According to HSE06, trigonal CaAgScCl<sub>6</sub> (P-31c) has a theoretical smallest valence-to-conduction band separation at the same k-point of 4.48 eV and a theoretical band gap with SOC of 4.40 eV.

According to HSE06, tetragonal Cs<sub>2</sub>SiBrCl<sub>5</sub> (I4mm) has a theoretical smallest valence-to-conduction band separation at the same k-point of 3.99 eV, a theoretical band gap with SOC of 3.86 eV and a theoretical E<sub>g</sub>^dir (with SOC) of 3.86 eV.

At the HSE06 level, tetragonal SrSeO<sub>4</sub> (I4<sub>1</sub>/a) shows a theoretical smallest valence-to-conduction band separation at the same k-point of 5.95 eV and a theoretical band gap with SOC of 5.87 eV.

At the HSE06 level, RhPCl2 (P3m1) shows a theoretical smallest valence-to-conduction band separation at the same k-point of 3.32 eV and a theoretical band gap with SOC of 2.83 eV.

According to HSE06, monoclinic Cs<sub>2</sub>Hg<sub>3</sub>Cl<sub>8</sub> (C2/m) has a theoretical smallest valence-to-conduction band separation at the same k-point of 4.32 eV, a theoretical band gap with SOC of 4.16 eV and a theoretical E<sub>g</sub>^dir (with SOC) of 4.29 eV.

At the HSE06 level, orthorhombic Ba<sub>3</sub>Al<sub>2</sub>As<sub>4</sub> (Pnma) shows a theoretical smallest valence-to-conduction band separation at the same k-point of 1.75 eV and a theoretical band gap with SOC of 1.69 eV.

At the GW (G0W0@r²SCAN) level, monoclinic SrRh<sub>2</sub>(SeO<sub>3</sub>)<sub>4</sub> (P2/m) shows a theoretical smallest valence-to-conduction band separation at the same k-point of 3.21 eV, a quasiparticle weight at the valence band maximum of 0.74, a CBM quasiparticle weight Z of 0.76, a theoretical band gap with SOC of 3.18 eV and a theoretical E<sub>g</sub>^dir (with SOC) of 3.22 eV.

According to r²SCAN+rVV10, monoclinic Ba<sub>3</sub>CuPaS<sub>6</sub> (Cc) has a theoretical smallest valence-to-conduction band separation at the same k-point of 1.79 eV and a theoretical band gap with SOC of 1.65 eV.

According to r²SCAN+rVV10, monoclinic C<sub>8</sub>H<sub>13</sub>Br<sub>2</sub>NO<sub>4</sub> (P2<sub>1</sub>) has a theoretical smallest valence-to-conduction band separation at the same k-point of 3.40 eV.

According to HSE06, cubic Rb<sub>2</sub>NpPuO<sub>6</sub> (Fm-3m) has a theoretical smallest valence-to-conduction band separation at the same k-point of 2.98 eV.

At the HSE06 level, CsRbGa2Cl8 (R-3) shows a theoretical smallest valence-to-conduction band separation at the same k-point of 6.21 eV and a theoretical band gap with SOC of 6.19 eV.

According to HSE06, trigonal GaSiAsTe (P3m1) has a theoretical smallest valence-to-conduction band separation at the same k-point of 0.83 eV, a theoretical band gap with SOC of 0.77 eV and a theoretical E<sub>g</sub>^dir (with SOC) of 0.77 eV.

According to HSE06, Na3Sr3Sb2As (P-62m) has a theoretical smallest valence-to-conduction band separation at the same k-point of 1.67 eV, a theoretical band gap with SOC of 1.57 eV and a theoretical E<sub>g</sub>^dir (with SOC) of 1.57 eV.

At the HSE06 level, orthorhombic Na<sub>2</sub>AgAs (Cmcm) shows a theoretical smallest valence-to-conduction band separation at the same k-point of 1.25 eV and a theoretical band gap with SOC of 1.23 eV.

At the HSE06 level, orthorhombic SrNiF<sub>4</sub> (Cmcm) shows a theoretical smallest valence-to-conduction band separation at the same k-point of 6.40 eV.

According to r²SCAN, tetragonal MgHg<sub>2</sub>F<sub>6</sub> (P4<sub>2</sub>/mnm) has a theoretical smallest valence-to-conduction band separation at the same k-point of 2.50 eV and a theoretical band gap with SOC of 2.13 eV.

At the GW (G0W0@r²SCAN) level, ilmenite-type ZnTiO<sub>3</sub> (R-3) shows a theoretical smallest valence-to-conduction band separation at the same k-point of 5.08 eV, a quasiparticle weight at the valence band maximum of 0.75, a CBM quasiparticle weight Z of 0.74, a theoretical band gap with SOC of 5.06 eV and a theoretical E<sub>g</sub>^dir (with SOC) of 5.08 eV. Experimentally, it has a band gap of 3.1 eV.

According to HSE06, monoclinic SrCaYRuO<sub>6</sub> (Pc) has a theoretical smallest valence-to-conduction band separation at the same k-point of 2.82 eV.

At the HSE06 level, CaSeF6 (R-3) shows a theoretical smallest valence-to-conduction band separation at the same k-point of 6.02 eV, a theoretical band gap with SOC of 5.85 eV and a theoretical E<sub>g</sub>^dir (with SOC) of 5.90 eV.

According to HSE06, orthorhombic NaMnScTe<sub>3</sub> (Cmcm) has a theoretical smallest valence-to-conduction band separation at the same k-point of 1.83 eV and a theoretical band gap with SOC of 1.62 eV.

At the HSE06 level, trigonal SrScOsO<sub>6</sub> (P312) shows a theoretical smallest valence-to-conduction band separation at the same k-point of 1.39 eV.

At the HSE06 level, Rb2BaSnSe4 (I-42m) shows a theoretical smallest valence-to-conduction band separation at the same k-point of 2.80 eV, a theoretical band gap with SOC of 2.67 eV and a theoretical E<sub>g</sub>^dir (with SOC) of 2.67 eV.

At the HSE06 level, SrBeGe2O6 (C2/c) shows a theoretical smallest valence-to-conduction band separation at the same k-point of 5.18 eV and a theoretical band gap with SOC of 5.06 eV.

According to HSE06, tetragonal LaOS (I4/mmm) has a theoretical smallest valence-to-conduction band separation at the same k-point of 3.05 eV and a theoretical band gap with SOC of 2.99 eV. When LaOS (Cmce) is measured, the band gap is 2.56 eV (powder, diffuse reflectance).

At the GW (G0W0@r²SCAN) level, rhombohedral TbH<sub>2</sub>Br (R-3m) (remark: 4f levels left out) shows a theoretical smallest valence-to-conduction band separation at the same k-point of 3.58 eV, a quasiparticle weight at the valence band maximum of 0.80 and a CBM quasiparticle weight Z of 0.81.

At the r²SCAN+U level, triclinic PbFe<sub>2</sub>(P<sub>2</sub>O<sub>7</sub>)<sub>2</sub> (P-1) shows a theoretical smallest valence-to-conduction band separation at the same k-point of 2.80 eV and a theoretical band gap with SOC of 2.72 eV.

According to HSE06, AlTe (Fmm2) has a theoretical smallest valence-to-conduction band separation at the same k-point of 2.50 eV, a theoretical band gap with SOC of 1.41 eV and a theoretical E<sub>g</sub>^dir (with SOC) of 2.42 eV.

At the r²SCAN level, Sn3(PO4)F3 (R3) shows a theoretical smallest valence-to-conduction band separation at the same k-point of 4.33 eV and a theoretical band gap with SOC of 4.24 eV. Experiment gives it an optical gap of 4.31 eV (at room temperature, by diffuse reflectance, on a powder) and a band gap of 4.31 eV (powder, 295 K, diffuse reflectance).

At the r²SCAN level, K6(SeO5)(SeO4) (P41212) shows a theoretical smallest valence-to-conduction band separation at the same k-point of 2.53 eV.

At the HSE06 level, cubic Rb<sub>2</sub>BiPuO<sub>6</sub> (Fm-3m) shows a theoretical smallest valence-to-conduction band separation at the same k-point of 2.27 eV.

According to HSE06, tetragonal CsRb<sub>2</sub>SiF<sub>7</sub> (P4/mbm) has a theoretical smallest valence-to-conduction band separation at the same k-point of 7.80 eV and a theoretical band gap with SOC of 7.79 eV.

According to r²SCAN+rVV10, AgSCl (Cm) has a theoretical smallest valence-to-conduction band separation at the same k-point of 0.87 eV.